Calculated properties

r2SCAN+rVV10 predicts that C₁₆H₂₀MnN₆O₈ (P-1) has a Bader volume averaged over Mn sites of 10.6 Å³, a Bader volume averaged over C sites of 8.0 Å³, a Bader volume averaged over O sites of 17.0 Å³, a Bader volume averaged over N sites of 13.1 Å³ and a Bader volume averaged over H sites of 4.0 Å³.
r2SCAN meta-GGA predicts that ordered LaMg₀.₅Zn₁.₅Ga₂ (P-4m2) has an ε2^inter(0.5 eV) of 49, an ε2^inter(0.75 eV) of 34, an ε2^inter(1 eV) of 30, an ε2^inter(1.25 eV) of 26, an ε2^inter(1.5 eV) of 25 and an ε2^inter(2 eV) of 24.
HSE06 hybrid DFT gives HfI₆Ru (P-31m) a calculated minimum direct band gap of 2.53 eV, a calculated electronic band gap Eg with SOC included of 2.21 eV and a calculated lowest direct bandgap including spin-orbit interaction of 2.40 eV.
r2SCAN meta-GGA gives Ba₄NpO₁₂Ta₃ (Im-3m) an absolute local spin moment on Np including SOC of 2.46 μB.
HSE06 hybrid DFT gives Ho₂O₆S (C2/c) (remark: 4f levels left out) a calculated minimum direct band gap of 7.22 eV.
r2SCAN meta-GGA gives Sr2GeSi (Amm2) a bare conduction-electron plasma energy Ep of 2.34 eV, a minimum Drude plasma frequency over polarization directions of 1.44 eV, an energy of the lowest-lying plasmon of 11.94 eV, a solar absorptance αs (opaque) of 63 %, a visible light transmission (VLT) through a 10 nm film of 32 % and an energy width ΔE of the hyperbolic window of 0.00 eV.
r2SCAN meta-GGA predicts that Os₂Sm (P6₃/mmc) has a nearest-neighbour spacing d(Os–Os) of 2.60 Å and a closest Sm–Os contact distance of 3.11 Å.
r2SCAN+rVV10 predicts that TaTe2 (R-3m) has a reflectivity at 450 nm of 27 %, a reflectivity at 550 nm of 29 %, a reflectivity at 633 nm of 38 % and a reflectivity at 650 nm of 40 %.
r2SCAN meta-GGA predicts that Ag₄Au₄Mg (I4/mmm) has a real part of the relative permittivity at 633 nm of -16 and an ε2 at 633 nm of 4.2.
GW (G₀W₀@r2SCAN) predicts that 2H-MoTe2 (P63/mmc) has a calculated minimum direct band gap of 1.28 eV, a quasi-particle pole strength at the valence band top of 0.73, a quasiparticle weight at the conduction band minimum of 0.74, a calculated electronic band gap Eg with SOC included of 1.05 eV and a calculated lowest direct bandgap including spin-orbit interaction of 1.20 eV. Measurements on it find a smallest direct gap of 1.06 eV (roughly, as the A exciton's energy, at an unstated temperature, by spectroscopic ellipsometry, on exfoliated multilayer flakes) and a band gap of 1.0 eV (2H).
r2SCAN meta-GGA predicts that CaCu₃Zn₂ (P6/mmm) has a ΔHf of -0.20 eV/atom.
r2SCAN shifted to the HSE06 gap gives ordered CuGa₀.₅Al₀.₅O₂ (P-3m1) a RI (long-wavelength limit) of 2.15, a high-frequency dielectric constant of 4.63, an index of refraction at 589 nm of 2.24, a birefringence Δn at long wavelengths of 0.253, a 589 nm birefringence of 0.325 and a constringence of 17.
r2SCAN meta-GGA gives GaCr3Se5 (C2/m) a zz component of the Ga electric-field-gradient tensor in its principal axis system of 2.24 ×10²¹ V/m², a (Vxx − Vyy)/Vzz at the Ga site of 0.41, a Ga quadrupolar coupling constant CQ (absolute value) of 9.25 MHz and a highest NQR transition frequency for Ga of 4.75 MHz.
r2SCAN meta-GGA gives Ce2CuMnS5 (Cmc21) a Bader volume averaged over Ce sites of 19.0 Å³, a Bader volume averaged over Cu sites of 12.3 Å³, a Bader volume averaged over Mn sites of 11.0 Å³ and a Bader volume averaged over S sites of 23.6 Å³.
r2SCAN+rVV10 gives PaPo₃Rb (P6₃/mmc) a Rb 4p PDOS per atom integrated over occupied states of 6.0, a centroid of the occupied Rb 4p PDOS (EF = 0) of -12.01 eV, a Pa 6d PDOS per atom integrated over occupied states of 2.9, a centroid of the occupied Pa 6d PDOS (EF = 0) of -3.25 eV, a Pa 5f PDOS per atom integrated over occupied states of 1.7 and a centroid of the occupied Pa 5f PDOS (EF = 0) of -1.35 eV.
r2SCAN meta-GGA predicts that Cu3V2O8 (P21/c) has a largest local spin moment inside an integration sphere of 0.65 μB, an average spin splitting within 1 eV below the valence band maximum of 0.023 eV, an average spin splitting in the lowest 1 eV of unoccupied states of 0.019 eV and an energy difference E_non-AM − EAM between the most stable non-altermagnetic and altermagnetic orders of 0.1 meV per magnetic atom.